Calculated properties

tetragonal ordered Co2Ge0.5Si0.5 (P4/mmm) by MS0 => magnetic moment 0.48 μB per atom
tetragonal CMgNi2Rh (P4/mmm), with the lattice vectors of MgCoNi2C by SCAN => magnetic moment 0.00 μB per atom
orthorhombic FeV2 (Cmcm), with the lattice vectors of Ti2Fe by PBEsol => magnetic moment 0.14 μB per atom
rhombohedral CoNiO2 (R-3m), with the lattice vectors of PtCoO2 by PBEsol+SOC => magnetic moment 0.16 μB per atom
cubic Fe3Ge (Pm-3m) by PBEsol => magnetic moment 1.56 μB per atom; vs expt.: saturation moment per atom 1.65 μB (cubic)
Heusler FeCo2Ge (Fm-3m), +0.8% uniaxial strain along [111] by LAK => magnetic moment 1.50 μB per atom; vs expt.: unstrained FeCo2Ge (Fm-3m): saturation moment per atom 1.498 μB (polycrystal, saturation magnetization)
B2 MnPd (Pm-3m), +5.4% shear strain between [110] and [001] by r2SCAN (remark: not the ground state) => magnetic moment 2.29 μB per atom
CaMnF6 (R-3), +1.5% biaxial strain in the (0001) plane by PBEsol => magnetic moment 0.38 μB per atom
hexagonal C2Mn (P6/mmm), with the lattice vectors of MnB2 by HSE06 => magnetic moment 0.00 μB per atom
monoclinic O4Rb4Ru (C2/m) by TPSSh => magnetic moment 0.22 μB per atom
LiRuF6 (P312), -1.2% biaxial strain in the (0001) plane by PBEsol => magnetic moment 0.38 μB per atom
D019 Fe3Sn (P63/mmc), -0.5% uniaxial strain along [1-100] by HSE12 => magnetic moment 2.23 μB per atom; vs expt.: Fe3Sn (P63/mmc): net moment 1.7 μB/atom (at 2 K, by SQUID magnetometry, on a single crystal)
orthorhombic FeNi4 (Immm) by HSE06 => magnetic moment 1.31 μB per atom; vs expt.: Fe0.2Ni0.8 (alloy, Fm-3m): saturation moment per atom 1.03 μB (magnetisation)
trigonal ClFeKO6 (P312) by PBEsol+U+SOC => magnetic moment 0.22 μB per atom
monoclinic Al2C3Cr6Ga (C2/m) by MS-PBEl => magnetic moment 0.41 μB per atom
trigonal CoCu2InPd (P3m1), with the lattice vectors of CoPdAu2In by mBEEF => magnetic moment 0.42 μB per atom